Simulation summary

When ordered W0.5Mo0.5PAs (No. 8) is calculated with rSCAN (remark: doubtful: it includes the strain energy of another functional's geometry), the formation energy is -0.30 eV per atom.

We ran GGA-PBEsol on Ru2FeSn (Fm-3m) (-1.2% biaxial strain in the (001) plane) and found that its density of states within about 0.2 eV of the Fermi level is 0.661 states/eV per atom, its mean Fermi velocity is 3.417 10⁵ m/s, its spin polarisation near the Fermi level is 54.29 %, its largest spin moment on one atom is 3.053 μB, its energy relative to the unstrained cell is 4.091 meV/atom and its mean in-plane stress, positive in tension is -3.585 GPa. In the lab, Ru2FeSn (Fm-3m) shows an ordered moment of 3.16 μB (for Fe, at 15 K, by neutron diffraction, on a powder).

We ran GGA-PBEsol on ordered GaP0.125As0.75Sb0.125 (No. 25) (biaxial ε∥ = +2%, (001) plane) and found that its longest distance from Ga to its first shell of neighbours is 2.609 Å and its strain normal to the (001) plane is -1.854 %.

We ran AM05 on Na (sodium) (No. 229) and found that its elastic constant C44 is 7.04 GPa and its Poisson's ratio (Hill average) is 0.295. When it is measured, the C44 is 4.3 GPa and the Poisson's ratio is 0.34 (bcc, 298 K).

We ran DFT-LDA on RuSi2 (No. 225) (remark: without LO-TO splitting) and found that its highest zone-center phonon frequency is 272 cm⁻¹.

We ran r2SCAN0 on InScO3 (No. 194) (biaxial ε∥ = +1%, (0001) plane) and found that its calculated smallest direct gap is 4.952 eV.

We ran HSE on YAlO3 (yttrium orthoaluminate) (No. 155) (P = 4 GPa) and found that its calculated smallest direct gap is 6.089 eV.

When Al3NPAs (No. 156) is calculated with GGA-PBE (remark: doubtful), the shear modulus (Hill average) is 34.43 GPa, the Young's modulus (Hill average) is 91.53 GPa, the elastic constant C11 is 126.7 GPa, the elastic constant C12 is 73.92 GPa, the elastic constant C13 is 54.74 GPa and the elastic constant C33 is 187.8 GPa.

We ran GGA-PBEsol on FeZnB8 (No. 12) and found that its density of states within about 0.2 eV of the Fermi level is 0.264 states/eV per atom.

When SnGeSi10 (Cm) (-2% biaxial strain in the (100) plane) is calculated with MACE-MPA-0 (machine-learned potential), the volume is 21.2 Å³ per atom.

We ran MACE-MPA-0 (machine-learned potential) on PbS2O5 (No. 14) (remark: doubtful: it relaxed to a cell whose proportions differ from the given one's by over 8%) and found that its bulk modulus is 10 GPa.

When rock-salt lithium fluoride is calculated with GW (G0W0@PBE), the calculated smallest direct gap is 13.73 eV. In the lab, it shows a band gap of 13.6 eV (direct).